{"compound": "MgCu2SiOTe3", "space_group": "Cm", "method": "DFT-PBEsol", "N(E) within ~0.2 eV of E_F [states/eV per atom]": 0.024}
{"compound": "NbW", "space_group": "Cmmm", "system": "under an applied pressure of 10 GPa", "method": "vdW-DF-cx", "N(E) within ~0.2 eV of E_F [states/eV per atom]": 0.555, "average Fermi velocity [10⁵ m/s]": 8.297, "isotropically averaged Drude plasma energy [eV]": 8.484, "orientation-averaged ρλ product [10⁻¹⁶ Ω m²]": 6.467}
{"compound": "HfSi4C5", "space_group": "Cm", "system": "at the lattice parameters of GeSi4C5", "method": "DFT-HSE06", "N(E) within ~0.2 eV of E_F [states/eV per atom]": 0.195}
{"compound": "VIrPd", "space_group": "P63/mmc", "system": "on the lattice of VIrCo", "method": "mBEEF", "N(E) within ~0.2 eV of E_F [states/eV per atom]": 0.828}
{"compound": "selenium", "space_group": "C2/m", "system": "under an applied pressure of 4 GPa", "method": "HSE06+D3(BJ)", "N(E) within ~0.2 eV of E_F [states/eV per atom]": 0.101}
{"compound": "NbS2", "space_group": "R-3m", "system": "at 1.5 GPa", "method": "r2SCAN+D3(BJ)", "N(E) within ~0.2 eV of E_F [states/eV per atom]": 0.596, "average Fermi velocity [10⁵ m/s]": 4.506}
{"compound": "WRuAg2", "space_group": "Cmcm", "method": "optB88-vdW", "N(E) within ~0.2 eV of E_F [states/eV per atom]": 0.575}
{"compound": "AuAg3In2", "space_group": "Amm2", "method": "r2SCAN+SOC", "N(E) within ~0.2 eV of E_F [states/eV per atom]": 0.282}
{"compound": "MoRu3", "space_group": "P63/mmc", "method": "HISS", "N(E) within ~0.2 eV of E_F [states/eV per atom]": 0.752}
{"compound": "MnSeF", "space_group": "P3m1", "system": "+0.75% shear strain between [11-20] and [1-100]", "method": "r2SCAN+rVV10", "N(E) within ~0.2 eV of E_F [states/eV per atom]": 0.324, "average Fermi velocity [10⁵ m/s]": 3.210, "spin polarization P close to the Fermi level [%]": 99.99, "largest single-site spin moment (m_max) [Bohr magnetons]": 3.985, "E_strained − E_unstrained [meV atom⁻¹]": 0.062, "shear stress σ_s [GPa]": 0.165}
{"compound": "delta-AuSn", "space_group": "P63/mmc", "system": "-0.5% uniaxial strain along [0001]", "method": "DFT-r2SCAN", "N(E) within ~0.2 eV of E_F [states/eV per atom]": 0.314, "average Fermi velocity [10⁵ m/s]": 12.06}
{"compound": "NiSi2", "space_group": "Fm-3m", "system": "+2.4% biaxial strain in the (111) plane", "method": "DFT-PBEsol", "N(E) within ~0.2 eV of E_F [states/eV per atom]": 0.315, "average Fermi velocity [10⁵ m/s]": 6.502, "isotropically averaged Drude plasma energy [eV]": 5.728, "intraband plasma frequency ω_p (E ∥ ab) [eV]": 5.885, "Drude plasma frequency for light polarized along c [eV]": 5.401, "orientation-averaged ρλ product [10⁻¹⁶ Ω m²]": 12.04, "observed": "unstrained NiSi2 (Fm-3m): plasma energy 4.6 eV"}
{"compound": "Ba2As", "space_group": "I4/mmm", "system": "+3% equibiaxial strain in (100), other strain components zero", "method": "HSE03", "N(E) within ~0.2 eV of E_F [states/eV per atom]": 0.411, "E_strained − E_unstrained [meV atom⁻¹]": 15.19, "direction-averaged in-plane stress σ_ip (positive for tension) [GPa]": 2.046}
{"compound": "Cu2ZrBi2", "space_group": "P-3m1", "method": "DFT-r2SCAN", "N(E) within ~0.2 eV of E_F [states/eV per atom]": 0.361}
{"compound": "Mo2WB6", "space_group": "R-3m", "method": "DFT-HSE06", "N(E) within ~0.2 eV of E_F [states/eV per atom]": 0.254}
{"compound": "vanadium", "space_group": "Fd-3m", "method": "OFR2", "N(E) within ~0.2 eV of E_F [states/eV per atom]": 1.476}
{"compound": "CrCo3", "space_group": "Pm-3m", "method": "DFT (LDA)", "N(E) within ~0.2 eV of E_F [states/eV per atom]": 1.375, "average Fermi velocity [10⁵ m/s]": 2.172}
{"compound": "CaPt3Ga4", "space_group": "P4/mmm", "method": "DFT-HSE06", "N(E) within ~0.2 eV of E_F [states/eV per atom]": 0.369, "Hill-averaged shear modulus G_H [GPa]": 13.49, "polycrystalline Young's modulus (Hill) [GPa]": 38.80, "C11 [GPa]": 114.6, "C12 [GPa]": 88.21, "C13 [GPa]": 112.2}
{"compound": "ScPt2Zn3", "space_group": "P6/mmm", "system": "-0.5% (0001) biaxial strain", "method": "HISS", "N(E) within ~0.2 eV of E_F [states/eV per atom]": 0.476, "E_strained − E_unstrained [meV atom⁻¹]": 0.601, "direction-averaged in-plane stress σ_ip (positive for tension) [GPa]": -1.159}
{"compound": "Co2SiGe2", "space_group": "P-3m1", "method": "HISS", "N(E) within ~0.2 eV of E_F [states/eV per atom]": 0.225}
{"compound": "AlVPd2", "space_group": "P4/mmm", "method": "WC", "N(E) within ~0.2 eV of E_F [states/eV per atom]": 0.887, "average Fermi velocity [10⁵ m/s]": 3.198}
{"compound": "YSi2Ge2", "space_group": "P-3m1", "method": "vdW-DF2", "N(E) within ~0.2 eV of E_F [states/eV per atom]": 0.613}
{"compound": "Ca2Mg2Au4AlGa", "space_group": "C222", "system": "-1.5% biaxial strain in the (010) plane", "method": "SCAN", "remark": "doubtful", "N(E) within ~0.2 eV of E_F [states/eV per atom]": 0.399}
{"compound": "Lu3AlN", "space_group": "Pm-3m", "method": "LAK", "N(E) within ~0.2 eV of E_F [states/eV per atom]": 0.371}